DFT results

Q: What does HSE06 hybrid DFT give for Cs₄PtCN₂ (C2/m)?
A: The computed band gap is 2.2 eV.

Q: What does r²SCAN+rVV10 give for NbTe₂I₂ (C2/m)?
A: The computed band gap is 0.5 eV.

Q: What does r2SCAN meta-GGA give for Rh3AgZn4 (Im-3m)?
A: The computed band gap is 0.0 eV.

Q: What does HSE06 hybrid DFT give for Bi₂CuO₂I₃ (C222₁)?
A: The computed band gap is 0.3 eV.

Q: What does HSE06 hybrid DFT give for manganese(II) oxide (Pbca)?
A: The computed band gap is 1.8 eV.
Experiment gives MnO (Fm-3m) a band gap of 3.6 eV (298 K).

Task: estimate the r2SCAN meta-GGA result for NaLiGeO₃ (Cm).
Answer: computed band gap 3.9 eV

Q: What does HSE06 hybrid DFT give for Rb₂LiScCl₆ (Fm3̄m)?
A: The computed band gap is 5.3 eV.

Q: What does HSE06 hybrid DFT give for Li₄CuAlSe₄ (P2₁/m)?
A: The computed band gap is 3.1 eV.

Task: estimate the HSE06 hybrid DFT result for LiAgO2 (P21/m).
Answer: computed band gap 2.1 eV

Q: What does HSE06 hybrid DFT give for Cs₂RbHgF₅ (Ima2)?
A: The computed band gap is 3.7 eV.

Q: What does HSE06 hybrid DFT give for KAcPd₂O₄ (P4/mmm)?
A: The computed band gap is 0.7 eV.

Q: What does HSE06 hybrid DFT give for ZnSeO3 (Pnma)?
A: The computed band gap is 5.2 eV.

Task: estimate the HSE06 hybrid DFT result for tin(II) bromide (Pnma).
Answer: computed band gap 3.2 eV
Experiment gives it a band gap of 3.5 eV (single crystal, 300 K, optical absorption).

Task: estimate the an optimally tuned hybrid result for Föppl-structure lithium peroxide.
Answer: computed band gap 6.9 eV
Experimentally, Li2O2 (P63/mmc) has an optical gap of 3.0 eV (powder, 295 K, UV/Vis diffuse reflectance).

Task: estimate the HSE06 hybrid DFT result for BaPb2(PF6)F5 (Cmmm).
Answer: computed band gap 6.5 eV

Task: estimate the r2SCAN meta-GGA result for KCr₃O₂N₂ (R3̄m).
Answer: computed band gap 1.7 eV

Task: estimate the DD-r²SCANH with spin-orbit coupling result for potassium triselenide (Cmc2₁).
Answer: computed band gap 2.0 eV

Q: What does r²SCANh give for MnSbF₈ (C2)?
A: The computed band gap is 3.9 eV.

Q: What does DFT (PBE) give for arsenic (I4/mcm)?
A: The computed band gap is 0.0 eV.
Measurements on As (grey amorphous) find a band gap of 1.2 eV (300 K).

Q: What does DD-r²SCANH with spin-orbit coupling give for BeGeN₂ (Pna2₁)?
A: The computed band gap is 5.7 eV.
In the lab, BeGeN2 (Pmc21) shows a band gap of 4.9 eV (powder, diffuse reflectance).

Task: estimate the HSE06 hybrid DFT result for lithium yttrium tungstate (P2).
Answer: computed band gap 5.0 eV

Q: What does r2SCAN meta-GGA give for WC-type niobium nitride?
A: The computed band gap is 0.0 eV.
Experimentally, NbN (Fm-3m) has a band gap of 0 eV (a metal, no gap).

Task: estimate the DFT (PBE) result for tetragonal TiRh.
Answer: computed band gap 0.0 eV
When TiRh (phase not stated) is measured, the band gap is 0 eV (a metal, no gap).

Q: What does r2SCAN meta-GGA give for Sr₂Ir₅B₄ (Fmmm)?
A: The computed band gap is 0.0 eV.